Computed values

B2 MgTl (Pm-3m) by r2SCAN meta-GGA -> net magnetic moment μ 0.00 μ_B/atom
CsRbZn$_{8}$Sb$_{2}$Te$_{6}$O$_{32}$ (P2) by r2SCAN meta-GGA -> enthalpy of formation -1.39 eV atom⁻¹
Ag3VTe4 (P-43m), (311) surface by r2SCAN meta-GGA (remark: may be polar) -> surface energy γ 0.34 J m⁻²
Zr$_{3}$PbB$_{5}$ (P-3m1) by r2SCAN meta-GGA -> volumetric mass density 7.64 g cm⁻³, cohesion energy 6.53 eV atom⁻¹, density of states at the Fermi level 0.207 per eV per atom
KZrO2 (R-3m) by r2SCAN meta-GGA -> volumetric mass density 4.77 g cm⁻³, energy above the convex hull of competing phases 189 meV per atom, cohesion energy 5.67 eV atom⁻¹, density of states at the Fermi level 0.34 per eV per atom
Nb4N5 (I4/m) by DFT (PBEsol) -> enthalpy of formation -1.22 eV atom⁻¹
wolframite-type magnesium molybdate by HSE06 hybrid DFT -> calculated E$_{g}$ 3.95 eV; vs experiment: MgMoO4 (C2/m): band gap 4.97 eV (single crystal, optical absorption edge)
TaNb2Ga2C2 (P-3m1) by r2SCAN meta-GGA -> net magnetic moment μ 0.00 μ_B/atom
ZnSnP2 (Pmc21) by r2SCAN meta-GGA -> enthalpy of formation -0.26 eV atom⁻¹; vs experiment: ZnSnP2 (I-42d): formation enthalpy -86.6 kJ/mol
LiLa$_{7}$Ni$_{8}$O$_{16}$(O$_{2}$)$_{8}$ (P1) by r²SCAN+U -> compression modulus 91 GPa
MgZnBeF6 (Pna21) by HSE06 hybrid DFT -> enthalpy of formation -3.10 eV atom⁻¹
MnFeCo2 (Fm-3m) by r²SCAN, from the Fermi surface -> average plasma frequency ω$_{p}$ 3.20 eV
LiCaAs (Pnma) by r²SCAN+rVV10 -> volumetric mass density 3.34 g cm⁻³, energy above the convex hull of competing phases -85 meV per atom, cohesion energy 3.54 eV atom⁻¹
La$_{2}$ReO$_{4}$Cl$_{2}$ (Cmmm) by HSE06 hybrid DFT -> calculated E$_{g}$ 2.05 eV
InVO4 (P-1) by HSE06 hybrid DFT -> calculated direct band gap 4.86 eV
Tl$_{2}$Mg$_{2}$S$_{3}$ (R-3m) by DFT (PBEsol) -> net magnetic moment μ 0.00 μ_B/atom